Experiment gives TmAu3 (Pmmn) a volume of 18.83 Å³/atom (diffraction).
Task: estimate the PBE result for TmAu3 (Pmma).
Answer: volume 19.7 Å³/atom

Task: estimate the r2SCAN result for Ra3Al2O6 (P-1).
Answer: volume 19.2 Å³/atom

Q: What does r2SCAN give for AlFe3Ta2 (#194)?
A: The volume is 13.7 Å³/atom.

Task: estimate the r²SCAN+rVV10 result for VOF (vanadium(III) oxyfluoride) (#8).
Answer: volume 10.8 Å³/atom

Q: What does vdW-DF2 give for (C2H8N)2(Br2)Br2 (#12)?
A: The volume is 13.0 Å³/atom.

Task: estimate the r²SCAN+U result for VFe3Li4O8 (#1).
Answer: volume 11.2 Å³/atom

Q: What does r²SCAN+rVV10 give for SnCsAs (#215)?
A: The volume is 37.1 Å³/atom.

Task: estimate the r²SCAN+rVV10 result for CoCsP (#129).
Answer: volume 29.1 Å³/atom

Task: estimate the r2SCAN result for PtMgLiSb (#216).
Answer: volume 17.3 Å³/atom

Task: estimate the HSE06+D3 result for VNBr2 (#12).
Answer: volume 22.3 Å³/atom

Q: What does r²SCAN+rVV10 give for TiSnS3 (P21/m)?
A: The volume is 23.8 Å³/atom.

Task: estimate the r2SCAN result for Be2PtMn (#123).
Answer: volume 11.3 Å³/atom

Experiment gives CuTaS3 (Pnma) a volume of 19.80 Å³/atom (diffraction).
Task: estimate the HSE06 result for CuTaS3 (Pnma).
Answer: volume 20.2 Å³/atom

Q: What does r²SCAN+rVV10 give for Ag4AsO4Cl (#82)?
A: The volume is 16.2 Å³/atom.

Q: What does r²SCAN+rVV10 give for Mo9Ba4S22 (#2)?
A: The volume is 21.3 Å³/atom.

Task: estimate the r²SCAN+rVV10 result for Ni2KF8 (#2).
Answer: volume 13.4 Å³/atom

Task: estimate the r²SCAN+rVV10 result for V2O5H2 (#12).
Answer: volume 9.4 Å³/atom

Q: What does r²SCAN+U give for NbMnBa4O8 (#65)?
A: The volume is 15.9 Å³/atom.

Experimentally, GeO2 (P42/mnm) has a volume of 9.22 Å³/atom (diffraction).
Task: estimate the r2SCAN result for GeO2 (germanium oxide) (#217).
Answer: volume 20.0 Å³/atom

Task: estimate the r2SCAN result for PaCs3O4 (#47).
Answer: volume 24.0 Å³/atom

Task: estimate the r2SCAN result for CsC2N3 (R3) (no spin).
Answer: volume 15.6 Å³/atom

Q: What does r2SCAN give for CoLa2O2Se2 (#137)?
A: The volume is 20.4 Å³/atom.

Q: What does r²SCAN+rVV10 give for Ru2KP2 (#139)?
A: The volume is 19.7 Å³/atom.

In experiments on LaTaO4 (P21/c), the volume is 13.63 Å³/atom (diffraction).
Q: What does r2SCAN give for monoclinic lanthanum tantalate?
A: The volume is 13.7 Å³/atom.

Task: estimate the r2SCAN result for scheelite-type lithium holmium tetrafluoride.
Answer: volume 11.7 Å³/atom

Task: estimate the r2SCAN result for ZnGdSbO (#129).
Answer: volume 19.9 Å³/atom

Q: What does HSE06 give for CuYCaS3 (#63)?
A: The volume is 20.8 Å³/atom.

Task: estimate the r²SCAN+rVV10 result for Si2O3(OH)2·2H2O (#9).
Answer: volume 11.7 Å³/atom

Task: estimate the PBE result for RhPS4 (#12).
Answer: volume 23.8 Å³/atom

Q: What does PBE give for NiGeP2 (#2)?
A: The volume is 16.0 Å³/atom.

Q: What does r2SCAN give for Hf4CuN3 (#166)?
A: The volume is 13.2 Å³/atom.

In experiments on MgH2 (P42/mnm), the volume is 10.27 Å³/atom (diffraction).
Task: estimate the r2SCAN result for fluorite-type magnesium hydride.
Answer: volume 8.8 Å³/atom